DFT (PBEsol) gives monoclinic HNaO (+3% uniaxial strain along [010]) an atomic volume of 10.7 Å3/atom. In experiments on unstrained HNaO (P21/m), the volume is 10.98 Å³/atom (diffraction).

MACE-MPA-0+D3(BJ) (machine-learned potential) predicts that ordered SrHf0.5Zr0.5O3 [I4/m, no. 87] (-3% biaxial strain in the (110) plane) has an atomic volume of 13.4 Å3/atom.